formula & space group & system & lab value & functional & remark & result \\
\hline
Hf3PtS4Se4 & Cm, monoclinic & - & - & GW (G0W0 from r²SCAN) & - & theoretical widest gap in the density of states around E_F 1.478 eV; theoretical ε(lowest unoccupied) − ε(highest occupied) 1.478 eV \\
Mg5P8 & C2/m & neutral P vacancy (site 3 of 3), 26-atom cell & - & rSCAN & - & theoretical widest gap in the density of states around E_F 1.052 eV; theoretical ε(lowest unoccupied) − ε(highest occupied) 0.000 eV \\
CuAl3P2Se2 & P-4m2, tetragonal & S_{P} defect, 1 out of 8 & - & HSE & - & theoretical widest gap in the density of states around E_F 1.570 eV; theoretical ε(lowest unoccupied) − ε(highest occupied) 0.000 eV \\
TiVMo2O10 & P4 & Ta substituting for Mo, 1 in 4 & - & HSE & - & theoretical widest gap in the density of states around E_F 1.522 eV; theoretical ε(lowest unoccupied) − ε(highest occupied) 0.000 eV; total spin moment m_s of the cell 1 μB; highest spin moment of any atom 0.527 μB \\
3R β-CuCNS & - & W_{Cu} defect, 1 out of 8 & CuCNS (β, R3m): optical gap 3.6 eV (p-type, absorption edge at 345 nm, diffuse reflectance) & HSE & doubtful & theoretical widest gap in the density of states around E_F 0.860 eV \\
CdSnO2 & P1 & - & - & DD-r²SCANH & - & theoretical widest gap in the density of states around E_F 2.573 eV; theoretical ε(lowest unoccupied) − ε(highest occupied) 2.573 eV \\
alpha-FeSO4 & - & neutral Vac_{O} defect (2-fold site), 36-site supercell & - & HSE & doubtful & theoretical widest gap in the density of states around E_F 3.459 eV \\
γ-Si3N4 & Fd-3m, cubic & Rh_{Si} defect (4-fold site), 16.7% Rh-doped & undoped Si3N4 (Fd-3m): band gap 4.85 eV (powder, soft X-ray emission and absorption) & r²SCAN & doubtful: the moment doesn't fit the electron count, so bands are partly filled on this k-mesh & theoretical widest gap in the density of states around E_F 2.113 eV; theoretical ε(lowest unoccupied) − ε(highest occupied) 0.000 eV \\
Ti2PtNiGe2 & P-4m2, tetragonal & As_{Ge} defect, 1 out of 8 & - & r²SCAN & - & theoretical widest gap in the density of states around E_F 0.408 eV; theoretical ε(lowest unoccupied) − ε(highest occupied) 0.000 eV \\
MgGa2SnO6 & P-3m1 & neutral Mg-on-Ga antisite, 40-atom cell & - & HSE & - & theoretical widest gap in the density of states around E_F 2.082 eV; theoretical ε(lowest unoccupied) − ε(highest occupied) 0.000 eV \\
ScOF & Fddd, orthorhombic & Mg_{Sc} defect, 1 out of 8 & - & RS-DDH & - & theoretical widest gap in the density of states around E_F 6.002 eV; theoretical ε(lowest unoccupied) − ε(highest occupied) 0.000 eV; total spin moment m_s of the cell 1 μB; highest spin moment of any atom 0.185 μB \\
Pb2TiSnO6 & R3, rhombohedral & Al_{Pb} defect (site 2 of 2), 1 out of 8 & - & GGA-PBEsol & doubtful: it relaxed to a cell whose proportions differ from the given one's by over 8% & theoretical widest gap in the density of states around E_F 2.166 eV; theoretical ε(lowest unoccupied) − ε(highest occupied) 0.051 eV \\
NbVO5 & P4/nmm & neutral O vacancy (next to 1 Nb), 28-atom cell & - & HSE & - & theoretical widest gap in the density of states around E_F 2.990 eV; theoretical ε(lowest unoccupied) − ε(highest occupied) 0.000 eV \\
LiSrBi & Pnma, orthorhombic & - & - & HSE & - & theoretical widest gap in the density of states around E_F 1.074 eV; theoretical ε(lowest unoccupied) − ε(highest occupied) 1.074 eV \\
Cs2NaTlF6 & Fm-3m, cubic & O_{F} defect, 4.17% O-doped & - & SCAN & - & theoretical widest gap in the density of states around E_F 2.732 eV; theoretical ε(lowest unoccupied) − ε(highest occupied) 0.000 eV \\
K2LiSb & Cmcm, orthorhombic & - & - & DD-r²SCANH & - & theoretical widest gap in the density of states around E_F 1.976 eV; theoretical ε(lowest unoccupied) − ε(highest occupied) 1.976 eV \\
BaPd2S4 & P21/m, monoclinic & Sb_{S} defect (next to 1 S), 1 out of 16 & - & HSE & - & theoretical widest gap in the density of states around E_F 0.543 eV; theoretical ε(lowest unoccupied) − ε(highest occupied) 0.543 eV; total spin moment m_s of the cell 1 μB; highest spin moment of any atom 0.258 μB \\
RhAlCl6 & - & Pt substituting for Rh in a sheet, 1 in 4 & - & r²SCAN+rVV10 & - & theoretical widest gap in the density of states around E_F 1.130 eV; theoretical ε(lowest unoccupied) − ε(highest occupied) 1.130 eV \\
CaMg3O4 & Pmmm & S substituting for O (site 2 of 3), 1 in 16 & - & r²SCAN & - & theoretical widest gap in the density of states around E_F 4.595 eV; theoretical ε(lowest unoccupied) − ε(highest occupied) 4.595 eV \\
HfTiN2O & I4mm & - & - & HSE & - & theoretical widest gap in the density of states around E_F 2.136 eV; theoretical ε(lowest unoccupied) − ε(highest occupied) 2.136 eV \\
MgCdS2 & P-4m2 & - & - & DSH & - & theoretical widest gap in the density of states around E_F 3.873 eV; theoretical ε(lowest unoccupied) − ε(highest occupied) 3.873 eV \\
Bi4V2O11 & P-1, triclinic & Mg_{Bi} defect (site 2 of 2), 1 out of 8 & - & DFT-LDA & - & theoretical widest gap in the density of states around E_F 1.788 eV; theoretical ε(lowest unoccupied) − ε(highest occupied) 0.146 eV \\
ordered Mg0.75Zn0.25O & P4/nmm, tetragonal & F_{O} defect (site 1 of 4), 3.12% F-doped & - & r²SCAN & - & theoretical widest gap in the density of states around E_F 2.877 eV; theoretical ε(lowest unoccupied) − ε(highest occupied) 0.000 eV \\
Ga6AlP6As & R3m, rhombohedral & neutral Vac_{Ga} defect (site 4 of 6), 42-site supercell & - & HSE & doubtful & theoretical widest gap in the density of states around E_F 0.696 eV \\
ScInW2O8 & P-3m1 & - & - & HSE & - & theoretical widest gap in the density of states around E_F 4.861 eV; theoretical ε(lowest unoccupied) − ε(highest occupied) 4.861 eV \\
Ba2MnO3 & C2/c, monoclinic & S_{O} defect (site 2 of 4), 1 out of 12 & - & HSE & not the ground state & theoretical widest gap in the density of states around E_F 2.744 eV; theoretical ε(lowest unoccupied) − ε(highest occupied) 2.744 eV; total spin moment m_s of the cell 20 μB; highest spin moment of any atom 4.181 μB \\
BaYSe2F & P4/mmm, tetragonal & neutral O_{i} defect, 30-site supercell & - & HISS+SOC & - & theoretical widest gap in the density of states around E_F 2.977 eV; theoretical ε(lowest unoccupied) − ε(highest occupied) 2.977 eV \\
stannite Cu2HgSnSe4 & I-42m & V substituting for Sn, 1 in 5 & undoped Cu2HgSnSe4 (tetragonal, I-42m): band gap 0.17 eV & HSE & - & theoretical widest gap in the density of states around E_F 0.517 eV; theoretical ε(lowest unoccupied) − ε(highest occupied) 0.517 eV; total spin moment m_s of the cell 1 μB; highest spin moment of any atom 1.484 μB \\
BiSF & Pnma & neutral F interstitial, 24-atom cell & - & r²SCAN+D3(BJ) & - & theoretical widest gap in the density of states around E_F 1.006 eV; theoretical ε(lowest unoccupied) − ε(highest occupied) 0.811 eV \\
K2NaI3 & Immm, orthorhombic & neutral Vac_{Na} defect, 30-site supercell & - & r²SCAN & doubtful: the moment doesn't fit the electron count, so bands are partly filled on this k-mesh & theoretical widest gap in the density of states around E_F 4.534 eV; theoretical ε(lowest unoccupied) − ε(highest occupied) 0.000 eV \\
rhombohedral BiFeO3 & - & - & ordered moment 4.11 μB (rhombohedrally distorted perovskite, single crystal, for Fe) & HSE & - & theoretical widest gap in the density of states around E_F 3.506 eV; theoretical ε(lowest unoccupied) − ε(highest occupied) 3.506 eV; highest spin moment of any atom 4.065 μB \\
AgAlO2 & Pna21 & P substituting for Al, 1 in 8 & undoped AgAlO2 (Pna21): band gap 2.95 eV (powder) & HSE & - & theoretical widest gap in the density of states around E_F 1.805 eV; theoretical ε(lowest unoccupied) − ε(highest occupied) 0.000 eV \\